* tetragonal lead titanium oxide, on the r2SCAN structure: DD-r²SCANH with spin-orbit coupling calculated energy gap 3.39 eV
* pyrope (Mg₃Al₂Si₃O₁₂), on the r2SCAN structure: CAM-B3LYP calculated energy gap 10.46 eV [measured: band gap = 8.7 eV (pyrope, 300 K, normal-incidence specular reflectance)]
* Cs2Sb in Pnma: HSE06 (remark: it relaxed far from the starting structure) calculated energy gap 0.69 eV
* Cs2 Hg1 Se2 in Pbam, #55, on the r2SCAN+rVV10 structure: HISS calculated energy gap 3.20 eV [measured: optical gap = 3.0 eV (at an unstated temperature, by diffuse reflectance, on a powder)]
* Cu3 Sb1 Se3 in Pnma, #62, on the r2SCAN structure: LC-ωPBE calculated energy gap 5.51 eV [measured: band gap = 0.95 eV (powder, 295 K, optical absorption edge)]
* zircon-type cerium orthovanadate: vdW-DF3-opt2 calculated energy gap 0.00 eV [measured: band gap = 1.8 eV (powder, diffuse reflectance)]
* monoclinic zinc diarsenide: BLYP calculated energy gap 0.12 eV [measured: band gap = 1.05 eV (a direct gap, at an unstated temperature, from exciton absorption spectra)]
* Re4 Si7 in Cm, #8: vdW-DF-cx calculated energy gap 0.00 eV [measured: ReSi1.75 (alloy, triclinic, P1): band gap = 0.12 eV (298 K, indirect, optical measurements)]